First-principles data

formula; space group; system; lab value; functional; remark; result
MgCu2-type Al2Sc; -; uniaxial strain ∥ [111]: +0.75%; -; PBEsol; -; volume 17.8 Å³/atom
ZnSnO2; P4mm; -; -; LDA; without LO-TO splitting; highest zone-center phonon 548 cm-1
ordered InTe0.5Se0.5; Cm; (001) biaxial strain, ε = -1.2%; -; PBE+D3(BJ); -; volume 31.9 Å³/atom
AlI3O9; P6_3; -; -; HSE03; -; calculated band gap 4.27 eV
Os (osmium); P6_3/mmc; pressure: 5 GPa; Os (P63/mmc) at ambient pressure: volume = 13.99 Å³/atom (diffraction); MACE-MPA-0 (machine-learned potential); -; volume 14.1 Å³/atom
ordered Sn0.2Si0.8C; P3m1; uniaxial strain ∥ [11-20]: +4.5%; -; PBE; -; electron effective mass 0.45 m_e
Ni2FeTi2Zr; P2_1/m; (001) biaxial strain, ε = +1%; -; PET-OMAD-S (machine-learned potential); -; "energy relative to the unstrained cell 1.833 meV/atom; mean in-plane stress, positive in tension 2.048 GPa"
HAlO2; Cmc21; -; -; PBE+D3(BJ); -; static dielectric constant 7.7
Al2EuSi2; P-3m1; -; -; PBE; -; largest spin moment on one atom 6.662 μB
Mg2YbSb2; P-3m1; -; -; r2SCAN; 4f levels left out; calculated band gap 1.05 eV
OsTl2Cl3Br3; Fmm2; (001) biaxial strain, ε = +2.4%; -; SevenNet-l3i5 (machine-learned potential); -; "energy relative to the unstrained cell 1.315 meV/atom; mean in-plane stress, positive in tension 0.268 GPa"
PbZnSe2; R-3m; at 1 GPa; -; PBEsol; -; volume 22.6 Å³/atom
SnCs2GeI6; P4/mmm; pressure: 1.5 GPa; -; PBE+D3; -; volume 43.4 Å³/atom
GaSe (gallium monoselenide); P6_3/mmc; constrained to the GaS lattice; unstrained GaSe (hexagonal, P63/mmc): band gap = 2.09 eV; r2SCAN+D4; -; calculated band gap 1.15 eV
hexagonal diamond elemental silicon; -; uniaxial strain ∥ [1-100]: +2.4%; unstrained Si (4-layer polytype, P63/mmc): highest zone-centre phonon = 516 cm⁻¹ (powder, Raman at room temperature); SCC-DFTB (tight binding); without LO-TO splitting; highest zone-center phonon 505 cm-1
Ti4C3N; Pm-3m; uniaxial strain ∥ [001]: +1.5%; -; PBE+D2; -; volume 10.0 Å³/atom